MnGaSn (No. 139) (antiferromagnetic order between adjacent (001) planes) was studied in PBEsol, where its volume equals 17 Å³ per atom. Within r2SCAN, dibarium titanate (No. 139) is found to have a volume of 15 Å³ per atom. Experimentally, Ba2TiO4 (P21/c) has a volume of 17.65 Å³/atom (diffraction). AISe (No. 84) was studied in r2SCAN, where its volume equals 34 Å³ per atom. Experiment gives AgInSe2 (I-42d) a volume of 27.00 Å³/atom (diffraction). Within PBEsol, ordered Ga$_{0.5}$Al$_{0.5}$Te (No. 140) is found to have a volume of 27 Å³ per atom.